## MgZn2O3 in #156, (0001)-plane biaxial strain: +1.5%, cell clamped out of plane
PBE results
lowest optical-branch frequency at the BZ center (negative for an imaginary mode): 79.94 cm^-1

## Ba4Sn3PbO12 in #229
SevenNet-0 (machine-learned potential) results
lowest optical-branch frequency at the BZ center (negative for an imaginary mode): 19.14 cm^-1

## MgLi5P in #123
PET-OMat-S (machine-learned potential) results
lowest optical-branch frequency at the BZ center (negative for an imaginary mode): 70.15 cm^-1

## Ga2AlSbAs2 in #156, ε_[11-20] = -1%, uniaxial
PBE results
lowest optical-branch frequency at the BZ center (negative for an imaginary mode): 48.02 cm^-1

## ordered AlP0.25As0.75 in #38, applied [001]–[010] shear of +1.8%
PBEsol results
lowest optical-branch frequency at the BZ center (negative for an imaginary mode): 70.85 cm^-1

## RbO in #189, in the unit cell of KO
PBEsol results
lowest optical-branch frequency at the BZ center (negative for an imaginary mode): 54.75 cm^-1
mean clamped-ion dielectric constant: 3.033
static refractive index n(0) averaged over directions: 1.742
refractive index difference ne − no: 0.068

## SrBiO2I in #63, ε_[100] = -0.5%, uniaxial
PET-OMAD-S (machine-learned potential) results
lowest optical-branch frequency at the BZ center (negative for an imaginary mode): 46.91 cm^-1

## rutile TiO2 in #136, (001) plane strained biaxially by -1%
PBEsol results
lowest optical-branch frequency at the BZ center (negative for an imaginary mode): 86.37 cm^-1
mean clamped-ion dielectric constant: 8.008
static refractive index n(0) averaged over directions: 2.830
measured: unstrained TiO2 (rutile, P42/mnm): electronic permittivity = 7 (single crystal, direction not clearly stated), refractive index = 2.903 (at 589 nm, higher of two principal indices)

## Pd2Si in #225, (001)-plane biaxial strain: +1.5%, cell clamped out of plane
BLYP results
lowest optical-branch frequency at the BZ center (negative for an imaginary mode): 136.3 cm^-1

## BN in #42
LDA results
lowest optical-branch frequency at the BZ center (negative for an imaginary mode): 754.9 cm^-1

## GaAl3Sb4 in Amm2
PBEsol results
lowest optical-branch frequency at the BZ center (negative for an imaginary mode): 44.16 cm^-1

## ordered In0.4Al0.6P0.4As0.6 in #160
MACE-MPA-0+D3(BJ) (machine-learned potential) results
lowest optical-branch frequency at the BZ center (negative for an imaginary mode): 40.30 cm^-1

## ordered GeS0.75Se0.25 in #12
SevenNet-l3i5 (machine-learned potential) results
lowest optical-branch frequency at the BZ center (negative for an imaginary mode): -115.3 cm^-1

## ordered Mo0.5W0.5Co2 in #216
MACE-MPA-0 (machine-learned potential) results
lowest optical-branch frequency at the BZ center (negative for an imaginary mode): 28.93 cm^-1

## Al2NP in #115
PET-OMAD-S (machine-learned potential) results
lowest optical-branch frequency at the BZ center (negative for an imaginary mode): 211.8 cm^-1

## Cs2FeCdSi6N6 in Fm-3m
MACE-MPA-0 (machine-learned potential) results
lowest optical-branch frequency at the BZ center (negative for an imaginary mode): -114.5 cm^-1

## ordered Sn0.5Ge0.5O2 in #65, ε_[001] = -1.5%, uniaxial
rigid-ion Morse (force field) results
lowest optical-branch frequency at the BZ center (negative for an imaginary mode): 180.8 cm^-1

## Ru2IrNi in #156
PET-OMat-S (machine-learned potential) results
lowest optical-branch frequency at the BZ center (negative for an imaginary mode): 102.3 cm^-1

## W4Pt3 in #107
PET-OMat-S (machine-learned potential) results
lowest optical-branch frequency at the BZ center (negative for an imaginary mode): 34.64 cm^-1

## Fe3Co2Pd in #164
EAM (force field) results
lowest optical-branch frequency at the BZ center (negative for an imaginary mode): 133.0 cm^-1

## LiAlS2 in R3m
PBE+D3(BJ) results
lowest optical-branch frequency at the BZ center (negative for an imaginary mode): 83.60 cm^-1

## HfTaSiGe in #47
PET-OMAD-S (machine-learned potential) results
lowest optical-branch frequency at the BZ center (negative for an imaginary mode): -48.81 cm^-1

## SnF2 in #92, ε_[100] = +1.6%, uniaxial
PET-OMat-S (machine-learned potential) results
lowest optical-branch frequency at the BZ center (negative for an imaginary mode): 35.76 cm^-1

## 1T-SnSSe
PBE+D3(BJ) results
lowest optical-branch frequency at the BZ center (negative for an imaginary mode): 142.4 cm^-1

## Sc2H3P3O9 in #176, (0001) plane strained biaxially by +2.4%
SevenNet-0 (machine-learned potential) results
lowest optical-branch frequency at the BZ center (negative for an imaginary mode): 75.03 cm^-1

## Zr2RhAuSn2 in #160
MACE-MPA-0 (machine-learned potential) results
lowest optical-branch frequency at the BZ center (negative for an imaginary mode): 68.68 cm^-1

## zinc-blende InAs in F-43m, -2.4% biaxial strain in the (001) plane, other dimensions held
r²SCAN+D3(BJ) results
lowest optical-branch frequency at the BZ center (negative for an imaginary mode): 227.2 cm^-1

## TaNbGe in #156
PET-OMAD-S (machine-learned potential) results
lowest optical-branch frequency at the BZ center (negative for an imaginary mode): 124.1 cm^-1

## perovskite NaSbO3
PBEsol results
lowest optical-branch frequency at the BZ center (negative for an imaginary mode): 102.6 cm^-1
mean clamped-ion dielectric constant: 4.425
static refractive index n(0) averaged over directions: 2.104
measured: NaSbO3 (R-3): refractive index = 1.75 (powder, commercial grade, about 95% pure)

## cubic SrTiO3, (001) plane strained biaxially by +2%
LDA results
lowest optical-branch frequency at the BZ center (negative for an imaginary mode): -159.3 cm^-1
mean clamped-ion dielectric constant: 6.414
measured: unstrained SrTiO3 (Pm-3m): electronic permittivity = 6.2 (from n squared)

## 1T-PtSe2 in P-3m1, at 2 GPa
PBE+D3(BJ) results
lowest optical-branch frequency at the BZ center (negative for an imaginary mode): 162.1 cm^-1

## ordered Ga0.5Al0.5N in #115
PBEsol results
lowest optical-branch frequency at the BZ center (negative for an imaginary mode): 161.0 cm^-1
mean clamped-ion dielectric constant: 5.190
static refractive index n(0) averaged over directions: 2.278
refractive index difference ne − no: -0.004
measured: Ga0.5Al0.5N (alloy, P63mc): electronic permittivity = 4.4 (film, in the basal plane, infrared ellipsometry)